Crystal	Space group	Functional	Atomic volume [Å3/atom]	expt.
Mg2ZnO3	Immm, no. 71	DFT-r2SCAN	9.4	-
Cs2CaCdF6	Fm-3m, no. 225	DFT-r2SCAN	18.2	-
CuGa2	Fm-3m	r2SCAN+rVV10	15.6	CuGa2 (P4/mmm): volume 15.59 Å³/atom (diffraction)
Cs10Hf5O2F30	C2/m, no. 12	r2SCAN+rVV10	18.6	-